Calculations on SrSe2 (C2/c) with r²SCAN yield a calculated band-gap energy of 0.8 eV.
Calculations on ordered In0.25Ga0.5Al0.25P (C2/m) with MACE-MPA-0 (machine-learned potential) yield a lowest q = 0 optical phonon frequency ν_opt (minus sign if imaginary) of 58.71 1/cm.
Calculations on ZnGeAs2 (R3m) (lattice fixed to that of ZnSnAs2) with vdW-DF-cx yield a density of states within about 0.2 eV of the Fermi energy of 0.190 states/eV per atom and a mean Fermi velocity ⟨vF⟩ of 4.021 10⁵ m/s.
With GGA-PBEsol, we obtain for SrTiO3 (R-3) (remark: without LO-TO splitting) a highest-frequency Γ mode without LO–TO splitting of 688 1/cm. Experiment gives SrTiO3 (cubic perovskite, Pm-3m) a highest zone-centre phonon of 544 cm⁻¹ (single crystal, 300 K, infrared ellipsometry).
Calculations on AgCuGa2Te3S (Cm) ((001) biaxial strain, ε = +1.5%) with GGA-PBEsol yield a strain energy of 2.132 meV/atom and a half-trace of the in-plane stress tensor (compression negative) of 0.868 GPa.
With r²SCAN, we obtain for InAl5Sb6 (C222) a theoretical density of 4.473 g cm⁻³, a ⟨dNN⟩ of 2.687 angstrom, a cell parameter a of 6.238 angstrom, a length of lattice vector b of 18.70 angstrom, a lattice constant c of 6.238 angstrom and a ⟨d⟩ from the Sb site to its 4 NNs of 2.701 angstrom.
Calculations on MgHgS2 (R3m) (at 2 GPa) with GGA-PBEsol yield a calculated band-gap energy of 0.8 eV.
With PET-MAD-S 1.6 (machine-learned potential), we obtain for Rh2AgSn (Fm-3m) (remark: without LO-TO splitting) a highest-frequency Γ mode without LO–TO splitting of 185 1/cm.